{"formula": "Y2NbVO8", "sg": "I-4m2", "xc": "r2SCAN", "volume per atom [A^3/atom]": 14.0}
{"formula": "CS₂", "sg": "P4₂/mnm", "case": "at 2 GPa", "xc": "r²SCAN+D3(BJ)", "volume per atom [A^3/atom]": 22.2}
{"formula": "R-Nb₂O₅", "case": "-1.2% uniaxial strain along [001]", "xc": "HSE06", "volume per atom [A^3/atom]": 13.7, "observed": "unstrained Nb2O5 (C2/m): volume = 14.64 Å³/atom (diffraction)"}
{"formula": "NiCo₂Mo₃Si₃", "sg": "P3m1", "xc": "BEEF-vdW", "volume per atom [A^3/atom]": 14.5}
{"formula": "AlCuS₂", "sg": "R3m", "xc": "PBEsol", "volume per atom [A^3/atom]": 16.3, "observed": "AlCuS2 (I-42d): volume = 18.38 Å³/atom (diffraction)"}
{"formula": "ZrYNO₂", "sg": "I2₁2₁2₁", "case": "at 8 GPa", "xc": "r2SCAN", "volume per atom [A^3/atom]": 12.8}
{"formula": "Mn₈Ge", "sg": "I4/mmm", "case": "-0.8% biaxial strain in the (001) plane", "xc": "r2SCAN", "volume per atom [A^3/atom]": 10.8}
{"formula": "EuF₃", "sg": "P6₃/m", "xc": "PBEsol", "volume per atom [A^3/atom]": 14.2, "observed": "EuF3 (Pnma): volume = 12.74 Å³/atom (diffraction)"}
{"formula": "Fe₃W₂As", "sg": "P6₃/mmc", "xc": "r2SCAN", "remark": "doubtful", "volume per atom [A^3/atom]": 13.1}
{"formula": "LiMgPdSn-type GaCoFeMn", "case": "+0.75% biaxial strain in the (001) plane", "xc": "r2SCAN", "volume per atom [A^3/atom]": 11.9}
{"formula": "ordered NaLiMg₀.₅Zn₀.₅Te₂", "sg": "Cm", "case": "+3.6% uniaxial strain along [010]", "xc": "PET-OMAD-S (machine-learned potential)", "volume per atom [A^3/atom]": 26.9}
{"formula": "Nb₃ScYC₄", "sg": "Cm", "case": "+1.2% biaxial strain in the (001) plane", "xc": "PET-OMAD-S (machine-learned potential)", "volume per atom [A^3/atom]": 13.5}
{"formula": "rock-salt CdS", "case": "-1.5% biaxial strain in the (110) plane", "xc": "HSE06", "volume per atom [A^3/atom]": 20.0, "observed": "unstrained CdS (F-43m): volume = 24.81 Å³/atom (diffraction)"}
{"formula": "ordered In₀.₇₅Al₀.₂₅As", "sg": "Pm", "case": "P1 order with 42% unlike pairs", "xc": "r2SCAN", "volume per atom [A^3/atom]": 27.0}
{"formula": "Pd₂Sc₇Te₂", "sg": "Imm2", "xc": "HSE06", "volume per atom [A^3/atom]": 22.5}
{"formula": "K₂BaGeSSe₃", "sg": "P1", "xc": "HSE06", "volume per atom [A^3/atom]": 30.7}